1. PbHfF6 in P2_1/m: HSE06 theoretical band gap 7.01 eV
2. palmierite-type Ba3Nb2O8: DD-r²SCANH with spin-orbit coupling theoretical band gap 7.53 eV
3. Y2BeO4 in Pnma: HSE06 theoretical band gap 5.35 eV
4. Li3SbS4 in I-43m: HSE06 theoretical band gap 3.06 eV
5. NaNiFeO3 in P21/m: r2SCAN theoretical band gap 1.46 eV
6. YbHF in P4/nmm: HSE06 theoretical band gap 2.34 eV
7. collapsed tetragonal CaFe2As2, no spin: r2SCAN theoretical band gap 0.00 eV
8. Ba2ZrTiO6 in P4mm: HSE06 theoretical band gap 3.98 eV [observed: Ba2ZrTiO6 (alloy, Pm-3m): band gap = 3.3 eV (diffuse reflectance)]
9. CaAgBi in P63/mmc: r2SCAN theoretical band gap 0.00 eV
10. 3R delafossite YCuO2: PBE theoretical band gap 2.66 eV [observed: YCuO2 (phase not stated): optical gap = 3.5 eV]
11. Tl2Cu3Pd2PtO8 in C2/c: r²SCAN+rVV10 theoretical band gap 0.35 eV
12. BiBeO2Cl in C222_1: G0W0 with spin-orbit coupling theoretical band gap 3.80 eV
13. KClF4 in I4/mcm, start: r²SCAN: GW (G₀W₀@r²SCAN) theoretical band gap 8.01 eV
14. CsH3 in R3m, start: HSE06: GW (G₀W₀@HSE06) theoretical band gap 5.85 eV
15. LuBO3 in Cmc2_1: r²SCANh theoretical band gap 4.39 eV
16. NiTa2SeS4 in Cmcm: r²SCAN+rVV10 theoretical band gap 0.00 eV
17. Rb2BaOsO6 in Fm-3m: DD-r²SCANH with spin-orbit coupling theoretical band gap 3.10 eV
18. MnFe2OsPt2 in P4/mmm: PBE theoretical band gap 0.00 eV
19. TiO2 in P4_2/nmc: HSE06 theoretical band gap 4.06 eV [observed: TiO2 (TiO2(B)): band gap = 3.0 eV (n-type)]
20. RbTlBi2S4 in R-3m: r²SCAN+rVV10 theoretical band gap 0.98 eV
21. K3SbS2F4 in P-1: r2SCAN theoretical band gap 2.56 eV
22. SrZrSiO5 in C2/c: r2SCAN theoretical band gap 4.94 eV
23. BeB2O4 in Cc: an optimally tuned hybrid theoretical band gap 11.86 eV
24. Ba4As2O in I4mm: HSE06 theoretical band gap 1.26 eV